1. zincblende SiSn: GFN1-xTB (tight binding) volume 27.5 Å³ per atom
2. GeSiO4 [F-43m]: SevenNet-l3i5 (machine-learned potential) volume 19.1 Å³ per atom
3. Co [R-3m, rhombohedral]: r²SCAN volume 10.7 Å³ per atom [experiment: Co (Fm-3m): volume = 11.13 Å³/atom (diffraction)]
4. C4H8N10S8 [P-1]: BLYP+D3 volume 13.6 Å³ per atom
5. Cs2MgH4 [I4/mmm]: AM05 volume 19.7 Å³ per atom [experiment: Cs2MgH4 (Pnma): volume = 23.59 Å³/atom (diffraction)]
6. Nb<sub>4</sub>GaTe<sub>8</sub> [F-43m, cubic]: TM volume 26.4 Å³ per atom
7. Hf<sub>2</sub>VPt [P4/mmm, tetragonal]: HSE06 volume 17.7 Å³ per atom
8. ZnCu3O4 [Pm-3n]: SevenNet-l3i5 (machine-learned potential) volume 10.3 Å³ per atom
9. Tl6WO12 [R-3]: HSE06 volume 13.5 Å³ per atom
10. InAl<sub>3</sub>P<sub>4</sub> [I4/mmm, tetragonal]: r2SCAN-L volume 17.3 Å³ per atom
11. MnN [I4/mmm], -2% biaxial strain in the (100) plane: PBEsol volume 8.3 Å³ per atom
12. Mg<sub>8</sub>Cu<sub>5</sub>AuGe<sub>2</sub> [C2/m, monoclinic], under 4 GPa: PBEsol volume 15.4 Å³ per atom
13. Fe13Ge3 [Pm-3m], +1.5% uniaxial strain along [110]: PBEsol volume 11.2 Å³ per atom
14. Cs2CuAuCl2Br4 [I4/mmm], -1% uniaxial strain along [100]: r²SCAN volume 31.5 Å³ per atom
15. V<sub>5</sub>W<sub>2</sub> [R-3m, rhombohedral]: PBEsol volume 13.7 Å³ per atom
16. Mo3Co2NiSi3 [P3m1], +1% uniaxial strain along [1-100]: HSE06 volume 13.9 Å³ per atom